Computed values

Compound & Symmetry & System & Theory & Remark & Result & lab value \\
\hline
Fe1 Mn2 V3 & P4/mmm, no. 123 & - & GGA-PBEsol & - & cell volume per atom 11 Å3/atom & - \\
Co1 Fe4 Pt3 & I4/mmm, no. 139 & (100) surface plane, 5.6 Å film & HISS & doubtful: the cells may be in different spin or electronic states, so their differences needn't come from the stated change & magnetization M 2.1 μ_B/atom & - \\
Ruddlesden-Popper Sr2TiO4 & I4/mmm & - & GGA-PBEsol & - & cell volume per atom 13 Å3/atom & volume 13.58 Å³/atom (diffraction) \\
Co & P6/mmm & (10-10) surface, 11.2 Å film & PBEsol+DMFT & - & long-time d-shell moment in the paramagnet (maximum over sites) 1.154 Bohr magnetons; maximum instantaneous local moment of a d shell 1.730 Bohr magnetons; mass enhancement factor 2.585 & - \\
VNiSi & Pnma & - & MACE-MPA-0 (machine-learned potential) & - & cell volume per atom 12 Å3/atom & - \\
Co8 Mo1 & I4/mmm, no. 139 & (101) surface plane, 12.7 Å film & r²SCAN & doubtful & magnetization M 1.4 μ_B/atom & - \\
Ca2 S4 Sn1 & Ama2, no. 40 & neutral Sn-on-Ca antisite (8-fold site), 28-atom cell & DSH & - & theoretical largest gap near EF 3.551 eV; theoretical gap between the highest occupied and lowest unoccupied levels 3.551 eV & undoped Ca2 S4 Sn1 (orthorhombic): band gap 2.32 eV \\
Mg1 Pb4 Se5 & C2/m, no. 12 & neutral Se-on-Pb antisite (site 1 of 2), 30-atom cell & HSE06 & - & theoretical largest gap near EF 0.819 eV; theoretical gap between the highest occupied and lowest unoccupied levels 0.819 eV & - \\
Mg1 Pb2 S5 Sn2 & R3m, no. 160 & (11-20) surface plane, 8.0 Å film & LDA & - & VBM depth below vacuum 4.8 eV & - \\
Ga3 Ru1 Sc1 & Pm-3m, no. 221 & Zn incorporated on the Ga sublattice (14-fold site), 1 in 18 & PBEsol+DMFT & - & long-time d-shell moment in the paramagnet (maximum over sites) 0.079 Bohr magnetons; maximum instantaneous local moment of a d shell 1.458 Bohr magnetons & - \\
Cr1 Sb3 Se8 & R-3m, no. 166 & - & r2SCAN+rVV10 & - & density of electronic states g(E) within roughly 0.4 eV on either side of the Fermi level 0.291 states/eV per atom; near-EF spin polarization -2.12 %; maximum atom-resolved spin moment 2.893 Bohr magnetons & - \\
Ca3 Co4 Ga2 & C2/m, no. 12 & - & GGA-PBEsol & - & softest optical mode frequency at q = 0 (negative if unstable) 75.17 cm^-1 & - \\
O4 Sn1 Sr2 & Cmce, no. 64 & Lu incorporated on the Sr sublattice, 1 in 8 & PET-OMat-S (machine-learned potential) & - & ΔE_sub -0.6 eV & - \\
Au1 Ir1 Ti1 & C2/m, no. 12 & (100) surface plane, 4.4 Å film & optB88-vdW & - & theoretical bandgap energy 0.0 eV & - \\
Fe4 Ga4 Y3 & I-43m, no. 217 & - & LDA & - & magnetization M 0.2 μ_B/atom & - \\
As1 Co1 O6 Sr1 & P312, no. 149 & - & HISS & - & theoretical largest gap near EF 2.889 eV; theoretical gap between the highest occupied and lowest unoccupied levels 2.889 eV; maximum atom-resolved spin moment 1.793 Bohr magnetons & - \\
Sr2PbO4-type Cd2SnO4 & - & Li incorporated on the Cd sublattice, 1 in 8 & GGA-PBEsol & - & M_tot per cell 0.953 Bohr magnetons; maximum atom-resolved spin moment 0.158 Bohr magnetons & - \\
Al8 Rh1 Ru3 & C2/m, no. 12 & - & r²SCAN & - & cell volume per atom 14 Å3/atom & - \\
S3 Se2 Sn4 Te3 & P3m1, no. 156 & neutral Sn vacancy (site 2 of 4), 36-atom cell & rVV10 & - & density of electronic states g(E) within roughly 0.4 eV on either side of the Fermi level 0.319 states/eV per atom & - \\
Ca2YGa6 & P6/mmm & (10-10) surface, 6.3 Å film & GGA-PBEsol & - & theoretical bandgap energy 0.0 eV & - \\
ScZrRuIr & F-43m & (110) surface, 6.8 Å film & r²SCAN & doubtful & density of electronic states g(E) within roughly 0.2 eV on either side of the Fermi level 0.754 states/eV per atom & - \\
Al3 Nb1 Ru6 Ti2 & C2/m, no. 12 & - & HSE06 & - & density of electronic states g(E) within roughly 0.4 eV on either side of the Fermi level 0.553 states/eV per atom & - \\
Sc2PSb & P4/mmm & - & HISS & - & density of electronic states g(E) within roughly 0.4 eV on either side of the Fermi level 0.079 states/eV per atom & - \\
Sn3Ge5C2 & Imm2 & Sb substituting for Ge (next to 2 Ge and 2 Sn), 1 in 25 & GGA-PBEsol & - & density of electronic states g(E) within roughly 0.4 eV on either side of the Fermi level 0.224 states/eV per atom & - \\
Ga1 O4 Ta1 & Pnc2, no. 30 & - & SevenNet-0 (machine-learned potential) & - & cell volume per atom 11 Å3/atom & - \\
Ag1 Ba1 Zn2 & R-3m, no. 166 & (11-20) surface plane, 9.0 Å film & GGA-PBEsol & - & specific surface energy 0.7 J m-2 & - \\
Br4 Rb1 & P1, no. 1 & Na incorporated on the Rb sublattice (9-fold site), 1 in 6 & GGA-PBEsol & - & ΔE_sub 0.8 eV & - \\
F5 Fe1 H2 K2 O1 & C2/c, no. 15 & neutral F vacancy (site 3 of 3), 44-atom cell & GGA-PBEsol & - & M_tot per cell 19 Bohr magnetons; maximum atom-resolved spin moment 3.920 Bohr magnetons & - \\
Al3 La2 Mg1 Pt2 & Cm, no. 8 & (010) surface plane, 8.7 Å film & r²SCAN & - & density of electronic states g(E) within roughly 0.2 eV on either side of the Fermi level 0.574 states/eV per atom & - \\
4H-NbSe2 & P-6m2, no. 187 & Ag incorporated on the Nb sublattice (site 3 of 3), 1 in 12 & r2SCAN+D3(BJ) & - & a-axis lattice constant 3.477 Å; c 25.20 Å; doped-site bond distance d_avg, averaged over the 6 nearest neighbours 2.743 Å; atomic volume change ΔΩ/Ω0 0.439 % & - \\
Pb3 S1 Se2 & Cmcm, no. 63 & - & r²SCAN & - & Debye temperature (elastic) 193.1 K & - \\
Cl2 Cs2 I2 Sn1 & I4/mmm, no. 139 & neutral Sn-on-I antisite, 35-atom cell, from the pure elements & r²SCAN & - & ΔEf 4.1 eV & - \\